{"compound": "Sc₂HfO₅", "space_group": "C2/c", "method": "HSE", "calculated bandgap [eV]": 5.8}
{"compound": "Ir₈O", "space_group": "R-3m", "method": "r²SCAN", "K0 [GPa]": 285}
{"compound": "RbK3Lu3HfO7N", "space_group": "Pmn21", "system": "(010) surface", "method": "r²SCAN", "E_vac − E_VBM (semilocal DFT) [eV]": 1.00, "EA (semi-local DFT) [eV]": -2.31}
{"compound": "Pt4Zn11Al", "space_group": "C2/m", "method": "RPBE", "RPBE-calculated oxygen adsorption energy ΔE_O* [eV]": -0.42, "RPBE-calculated carbon adsorption energy ΔE_C* [eV]": 3.62, "carbon adsorption energy minus oxygen adsorption energy calculated with the RPBE functional [eV]": 4.04}
{"compound": "Ni₁₀Co₅O₁₆", "space_group": "R-3m", "method": "r2SCANh", "remark": "the magnetic order is undecided", "largest atom-resolved magnetic moment [μ_B]": 2.57, "saturation magnetic polarisation Js [T]": 0.20, "energy change from FM to the most stable non-FM ordering [meV per magnetic atom]": -97}
{"compound": "MgZn₄S₅", "space_group": "Pmn2₁", "method": "HSE", "calculated bandgap [eV]": 3.4}
{"compound": "LaRu₂P₂", "space_group": "Immm", "method": "r²SCAN", "calculated bandgap [eV]": 0.0, "lab value": "LaRu2P2 (I4/mmm): band gap 0 eV (a metal, no gap)"}
{"compound": "Ti₅Si₃", "space_group": "P6₃/mcm", "method": "r²SCAN", "magnetic moment per atom [μB per atom]": 0.0}
{"compound": "KLiY₂Ge₂S₆", "space_group": "P2₁/m", "method": "r2SCAN+rVV10", "calculated bandgap [eV]": 1.6}
{"compound": "BaNiO₂", "space_group": "Cmcm", "method": "r2SCAN+U", "K0 [GPa]": 85}
{"compound": "Na₂CdSiSe₄", "space_group": "I-42m", "method": "HSE06+D3", "formation energy from the elements [eV/atom]": -0.8}
{"compound": "(100) Ca₉As₂S₆ surface", "space_group": "Pnma", "method": "r²SCAN", "remark": "may be polar", "surface formation energy [J/m2]": 0.9}
{"compound": "CsK₂Mg₃F₉", "space_group": "Cmcm", "method": "r2SCAN+rVV10", "calculated bandgap [eV]": 7.1}
{"compound": "Ca4GeI4", "space_group": "C2/m", "method": "HSE", "calculated direct gap Eg^dir [eV]": 1.20}
{"compound": "CaLu₂HfSe₆", "space_group": "C2", "method": "HSE", "calculated direct gap Eg^dir [eV]": 2.27, "calculated electronic band gap Eg with SOC included [eV]": 1.70}
{"compound": "BiHgO2Cl", "space_group": "P21/m", "method": "r2SCAN+rVV10", "E_exf per unit area [meV/Å^2]": 42.0, "exfoliation energy without dispersion correction [meV/Å^2]": 23.2}
{"compound": "MgZn3O4", "space_group": "Cm", "method": "the study of doping limits (r2SCAN, against HSE06's band edges)", "upper limit of the Fermi level under n-type doping, measured down from the CBM [eV]": -1.53, "p-type doping limit above the VBM [eV]": 0.24}
{"compound": "Cs₂La₂S₃", "space_group": "P-6m2", "method": "r2SCAN+rVV10", "remark": "the magnetic order is undecided", "magnetic moment per atom [μB per atom]": 0.1}
{"compound": "HfGeTe", "space_group": "P4/nmm", "method": "r²SCAN", "volumetric mass density [g/cm3]": 8.83, "E_compound − E_competing phases [meV per atom]": -23, "cohesive energy Ec [eV/atom]": 4.93, "Fermi-level density of states [per eV per atom]": 0.20, "lab value": "density 9.88 g/cm³ (tetragonal, X-ray density)"}
{"compound": "Y₅Te₄Se₄", "space_group": "P2/m", "method": "r2SCAN+rVV10", "magnetic moment per atom [μB per atom]": 0.0}
{"compound": "Cs4AgI3", "space_group": "P4/mmm", "method": "r2SCAN+rVV10", "volumetric mass density [g/cm3]": 4.62, "E_compound − E_competing phases [meV per atom]": 42, "cohesive energy Ec [eV/atom]": 2.63}
{"compound": "(0001) NiZr₂N₂Se₂ surface", "space_group": "R-3m", "system": "slab: large", "method": "r²SCAN", "r²SCAN ΔE_ads(H) [eV]": 0.16, "r2SCAN-calculated adsorption energy E_ads for OH [eV]": -0.18, "difference in adsorption energy (H minus OH) at the r2SCAN level [eV]": 0.34}
{"compound": "Rh₅IrSe₈", "space_group": "P2", "method": "r²SCAN", "magnetic moment per atom [μB per atom]": 0.0}
{"compound": "(100) Sc₃RuBr₄ surface", "space_group": "I4/m", "method": "r2SCAN+rVV10", "surface formation energy [J/m2]": 0.1}
{"compound": "ScCrO4Cl", "space_group": "C2/m", "system": "(001) surface", "method": "the study of adsorption in HSE06 (starting from r2SCAN's structures)", "HSE06 adsorption energy of CO [eV]": -0.23}
{"compound": "Cu₆Sn₅", "space_group": "C2/c", "method": "r²SCAN", "formation energy from the elements [eV/atom]": 0.0, "lab value": "formation enthalpy -77.4 kJ/mol (η', 298 K)"}
{"compound": "Ta₁₃C₁₂Sb₂", "space_group": "P-3m1", "method": "r²SCAN", "largest {hkl} Wulff area fraction [%]": 96, "flatness of the minimum-surface-energy crystal shape": 47.05, "equilibrium crystal shape (ECS) elongation": 1, "particle sphericity from the Wulff construction": 0.18}
{"compound": "Cs3SbSe4", "space_group": "Pnma", "method": "HSE06+D3", "volume [A^3/atom]": 38}
{"compound": "K₇LiPb₈O₁₂", "space_group": "R3", "method": "r²SCAN", "volumetric mass density [g/cm3]": 6.11, "E_compound − E_competing phases [meV per atom]": 33, "cohesive energy Ec [eV/atom]": 3.68}
{"compound": "BaYGaTaN₃", "space_group": "Cmcm", "method": "r²SCAN", "K0 [GPa]": 95}
{"compound": "LiAg₃W₂O₈", "space_group": "Pnnm", "method": "r2SCAN+U", "formation energy from the elements [eV/atom]": -1.6}
{"compound": "Cu3AsS4", "space_group": "Pmn21", "method": "HSE", "calculated bandgap [eV]": 0.9, "lab value": "band gap 1.24 eV"}